Computed values

formula & space group & system & functional & remark & result & measured \\
\hline
ordered SnS$_{1.25}$Se$_{0.75}$ & Pm, monoclinic & - & PBE+D3(BJ) & - & energy of formation -0.5 eV per atom & - \\
Al1 Ga2 In3 N6 & P3m1, trigonal & - & PBEsol & without LO-TO splitting & top optical phonon 743 cm⁻¹ & - \\
Ge1 O8 Zr3 & Cm, monoclinic & - & PBEsol & doubtful & hole mass (harmonic mean over directions) 8.403 m_e & - \\
Al2 Bi1 La1 O6 & Imm2, orthorhombic & - & rSCAN & doubtful: it includes the strain energy of another functional's geometry & energy of formation -3.0 eV per atom & - \\
CuSbCl4 & P2/m & - & r2SCAN+D3(BJ)-ATM+SOC & doubtful: it includes the strain energy of another functional's geometry & energy of formation -0.8 eV per atom & - \\
Co2 Ni3 Pd1 & P3m1, trigonal & - & revTPSS & doubtful: it includes the strain energy of another functional's geometry & energy of formation 0.1 eV per atom & - \\
ordered In$_{0.5}$Ga$_{0.5}$N & P3m1, trigonal & -1.5% isotropic strain within the (0001) plane & HSE06@PBE & - & calculated band gap 1.5 eV & In0.5Ga0.5N (alloy, wurtzite, P63mc): band gap = 1.75 eV (film, 295 K, optical absorption) \\
Cu3AsSe4 & I-42m & +3% uniaxial strain along [100] & PBE & - & density of states within about 0.2 eV of the Fermi level 0.401 states/eV per atom; energy relative to the unstrained cell 2.651 meV/atom; uniaxial stress, positive in tension 1.287 GPa & - \\
ordered Cs$_{0.5}$Li$_{0.5}$Ta$_{0.5}$Nb$_{0.5}$O$_{3}$ & R3m, rhombohedral & - & PBEsol & - & energy of formation -2.5 eV per atom & - \\
ordered WS$_{1.5}$Te$_{0.5}$ & P3m1, trigonal & - & HSE06@PBE & - & calculated band gap 1.0 eV & - \\
As3 B2 In1 & Fmm2, orthorhombic & - & LDA & - & energy of formation 0.5 eV per atom & - \\
I2 Mn1 & C2/m, monoclinic & - & LDA & - & net moment 0.0 μB per atom & - \\
B2 ZrRu & Pm-3m & - & LDA (VWN) & - & density of states within about 0.2 eV of the Fermi level 0.317 states/eV per atom; mean Fermi velocity 6.859 10⁵ m/s; Drude plasma energy (mean over directions) 4.955 eV; resistivity times mean free path, ρλ (mean over directions) 15.90 10⁻¹⁶ Ω m² & - \\
Ag3 Pd3 Sn2 & Pmm2, orthorhombic & - & PBE & - & longest distance from Sn to its first shell of neighbours 3.051 Å & - \\
monoclinic NaOH & P2$_{1}$/m, monoclinic & +2% isotropic strain within the (001) plane & PBE & - & mean electron mass 0.48 electron masses & - \\
Mo4S3Se4Te & Pm & - & GFN1-xTB (tight binding) & doubtful: it relaxed to a cell whose proportions differ from the given one's by over 8%; without LO-TO splitting & top optical phonon 362 cm⁻¹ & - \\
Co1 Ni1 O6 Ti2 & R3, rhombohedral & uniaxially strained by +0.5% along [0001] & rigid-ion Morse (force field) & - & energy relative to the unstrained cell 0.199 meV/atom; uniaxial stress, positive in tension 1.200 GPa & - \\
Be3 Hg1 O4 & I$\bar{4}$2m, tetragonal & - & PBE & - & bulk modulus 164 GPa & - \\
F6 Ru1 Tl3 & Fm$\bar{3}$m, cubic & - & PBEsol & - & net moment 0.1 μB per atom & - \\
ordered LiGa$_{0.5}$Al$_{0.5}$O$_{2}$ & C2/m, monoclinic & (001) biaxial strain, ε$_{∥}$ = +2%, ε$_{⊥}$ = 0 & PBE0@PBE & - & calculated smallest direct gap 6.851 eV & - \\
Cu4 La1 Pd1 & R3m, rhombohedral & at a pressure of 12 GPa & PET-OMat-S (machine-learned potential) & - & volume 15 Å³ per atom & - \\
Al2 C1 S1 & R3m, rhombohedral & - & PET-OMAD-S (machine-learned potential) & - & bulk modulus 99 GPa & - \\
S2 W1 & P6$_{3}$/mmc, hexagonal & +1.2% isotropic strain within the (0001) plane & HSE06@PBE & - & calculated band gap 1.3 eV & unstrained S2 W1 (P63/mmc): band gap = 1.49 eV (scanning tunnelling spectroscopy) \\
cubic KTaO$_{3}$ & - & - & LDA & - & static permittivity 117 & static permittivity = 243 (cubic perovskite, at 1 MHz) \\